ilmenite IrMnO₃ / mBEEF (remark: not the ground state) / density of states within about 0.2 eV of the Fermi level 0.786 states/eV per atom / largest spin moment on one atom 4.154 μB
strontium lanthanum gold phosphide SrLaAu₂P₂ (P3̄m1), constrained to the SrLaPt₂P₂ lattice / PBEsol+SOC / density of states within about 0.2 eV of the Fermi level 0.361 states/eV per atom
δ′-niobium nitride, uniaxial strain ∥ [0001]: -0.8% / r2SCAN / density of states within about 0.2 eV of the Fermi level 0.184 states/eV per atom / mean Fermi velocity 4.656 10⁵ m/s / Drude plasma energy (mean over directions) 3.195 eV / Drude plasma energy (in the basal plane) 3.002 eV / Drude plasma energy (along c) 3.550 eV / resistivity times mean free path, ρλ (mean over directions) 24.13 10⁻¹⁶ Ω m² [measured: NbN (Fm-3m): plasma energy = 7.17 eV (film, 295 K, Drude-Lorentz fit to published optical spectra), plasma energy = 9.15 eV (film, Drude-Lorentz fit to a published dielectric function), plasma energy = 10.6 eV (film, ellipsometry)]
intermetallic MgNbAl₄ (F4̄3m) / PBEsol / density of states within about 0.2 eV of the Fermi level 0.773 states/eV per atom / shear modulus (Hill average) 68.68 GPa / Young's modulus (Hill average) 169.3 GPa / elastic constant C11 214.2 GPa / elastic constant C12 51.09 GPa / elastic constant C44 61.21 GPa